compound  space group  system  theory  remark  result  lab value
Au1 Ga1 Mg2 Sr1(100) surface  I4mm  4.4 Å slab  r²SCAN  -  surface energy σ 0.9 J/m^2  -
SrMg4Zn  Pmma  neutral Mg-on-Sr antisite, 48-atom cell  HSE03  -  density of states within about 0.4 eV of the Fermi energy 0.426 states/eV per atom  -
Nb1 Ru6 Ta3  Amm2  -  GGA-PBEsol  -  atomic volume 15 Å^3/atom  -
TaSn3S4Se4  Pm  Cl substituting for Se (site 1 of 3), 1 in 8  optB88-vdW  doubtful: it includes the strain energy of another functional's geometry  substitution energy E$_{sub}$ -1.2 eV  -
C1 I2 Y2  R-3m  two-dimensional (2D) nanosheet, 2-layer  PET-OMAD-S+D3(BJ) (machine-learned potential)  -  cleavage energy 0.5 J/m^2  -
cobalt digermanide  C2/m  -  PET-OMat-S (machine-learned potential)  -  formation energy from the elements -0.1 eV/atom  -
In4AlAsSb4  Imm2  Ge substituting for Sb (site 2 of 4), 1 in 12  r2SCAN+SOC  doubtful: it includes the strain energy of another functional's geometry  substitution energy E$_{sub}$ 0.9 eV  -
Fe4 Ge1(110) surface  I4/m  4.4 Å slab  HSE  -  calculated bandgap energy 0.0 eV  -
ScIn6GaN8  C2/m  neutral In vacancy (site 2 of 3), 32-atom cell  r2SCAN+rVV10  -  M$_{tot}$ per cell 3 μ_B; maximum site-projected spin moment 0.421 μ_B  -
Cu1 S2 Y1  P2$_1$2$_1$2$_1$  phosphorus dopant on a sulfur site (PS) (site 1 of 2), 1/16 substitution  HSE  -  calculated width of the largest electronic gap close to E$_F$ 1.623 eV; calculated occupied-unoccupied gap 0.000 eV  -
Cu1 Hf1 Pd1 Pt1  I-4m2  neutral antisite palladium on the platinum sublattice (PdPt), 32-atom supercell, referenced to the pure elements  r²SCAN  -  formation enthalpy 0.6 eV  -
Ge1 Mn2 Ta1  Fm-3m  -  r²SCAN  -  atomic volume 14 Å^3/atom  -
Nb2Mo5W  Immm  -  HSE  -  calculated bandgap energy 0.0 eV  -
Ge1 Hg1 Te4 Zn1  C2  -  BLYP+D3  doubtful: it includes the strain energy of another functional's geometry  energy of mixing ΔE$_{mix}$ (reference states: Hg$_2$GeTe$_4$ and Zn$_2$GeTe$_4$, both in space group I-4) 7.831 meV atom⁻¹  -
Ca2 O6 Pd1 Pt1  P312  -  PBEsol+DMFT  -  max. long-lived d moment (PM state) 0.000 μ_B; maximum instantaneous local moment of a d shell 1.103 μ_B  -
Mg1 Pd1 Rh1 Zn1  F-43m  -  PET-OMAD-S (machine-learned potential)  -  atomic volume 14 Å^3/atom  -
SrUO4  R-3m  (11-20) surface, 5.8 Å film  GGA-PBEsol  -  electron affinity χ 2.9 eV  -
tetragonal potassium azide  -  -  r²SCAN  -  VRH shear modulus G 14.34 GPa; modulus of elasticity (Hill average) 36.12 GPa; elastic stiffness coefficient c$_{11}$ 51.48 GPa; elastic stiffness coefficient c$_{12}$ 19.22 GPa; elastic stiffness coefficient c$_{13}$ 13.52 GPa; elastic stiffness coefficient c$_{33}$ 35.23 GPa  C13 = 11.7 GPa (ultrasonic), C33 = 32.3 GPa (ultrasonic)
As1 I1 Ra2(11-20) surface  R-3m  7.4 Å slab  r2SCAN+D3(BJ)-ATM  -  VBM depth below vacuum 2.9 eV  -
Au1 Ir1 La3  Cmcm  -  SevenNet-0 (machine-learned potential)  without LO-TO splitting  highest Γ-point phonon frequency 137 cm-1  -
Pd1 Pt8  I4/mmm  -  PET-MAD-S 1.6 (machine-learned potential)  -  frequency of the lowest Γ-point optical mode (negative values denote imaginary frequencies) 91.75 cm-1  -
double perovskite CaHe$_2$ZrF$_6$  -  neutral helium vacancy defect (VHe), supercell of 40 atoms  r²SCAN  -  average displacement of first-nearest-neighbor atoms away from the defect site -0.002 Å; largest displacement magnitude among host-lattice atoms 0.002 Å  -
Cd1 Mg2 Se4 Zn1(010) surface  Cm  4.2 Å slab  HSE  -  surface energy σ 0.3 J/m^2  -
Cs1 Rh1 Se2  R3m  -  MS-PBEl  -  hole eff. mass (directional harmonic avg.) 1.221 m₀  -